Calculated properties

Task: estimate the r2SCAN meta-GGA result for GeSiC (Ima2, no. 46) (under 9 GPa pressure).
Answer: average volume per atom 13 Å³/atom

Q: What does HSE06 hybrid DFT give for Ga2B2As3Sb (P3m1) (-2% biaxial strain in the (10-10) plane)?
A: The average volume per atom is 19 Å³/atom.

Task: estimate the r2SCAN meta-GGA result for InGa₂BN₄ (R3m, no. 160).
Answer: average volume per atom 11 Å³/atom

Q: What does optPBE-vdW give for TaMoAsSb (Imm2, no. 44)?
A: The average volume per atom is 19 Å³/atom.

Q: What does DFT (PBEsol) give for FeCoPtNi (Pmmm, no. 47)?
A: The average volume per atom is 12 Å³/atom.

Q: What does DFT-LDA give for FeNiAu2 (P4mm)?
A: The average volume per atom is 14 Å³/atom.

Q: What does HSE06 hybrid DFT give for MgMn₂SSe₂ (Imm2, no. 44) (remark: not the ground state)?
A: The average volume per atom is 25 Å³/atom.

Q: What does r2SCAN meta-GGA give for LuSbO₄ (I4₁/amd, no. 141)?
A: The average volume per atom is 14 Å³/atom.

Task: estimate the TM result for rock-salt ZnS (Fm3̄m, no. 225).
Answer: average volume per atom 16 Å³/atom
Experiment gives ZnS (8-layer polytype, P63mc) a volume of 19.71 Å³/atom (diffraction).

Q: What does rVV10 give for C7H16F3NO3S (P-1) (at 2 GPa)?
A: The average volume per atom is 8 Å³/atom.
As measured, C7H16F3NO3S (P-1) at ambient pressure has a volume of 10.01 Å³/atom (173 K, diffraction).

Q: What does DFT-LDA give for Ag₈Zr (I4/mmm, no. 139)?
A: The average volume per atom is 17 Å³/atom.

Task: estimate the DFT (PBEsol) result for TaCoSi (Pnma).
Answer: average volume per atom 13 Å³/atom

Q: What does r2SCAN meta-GGA give for Rh₂CoCuAl₄ (R3̄m, no. 166)?
A: The average volume per atom is 13 Å³/atom.

Task: estimate the CHGNet 0.3.0 (machine-learned potential) result for FePd₂Ni₅ (I4/mmm, no. 139) (under 1.5 GPa pressure).
Answer: average volume per atom 12 Å³/atom

Q: What does vdW-DF2 give for HfSeI₂ (R3m, no. 160)?
A: The average volume per atom is 39 Å³/atom.

Task: estimate the TM result for Ta₇Mo (I4/mmm, no. 139).
Answer: average volume per atom 18 Å³/atom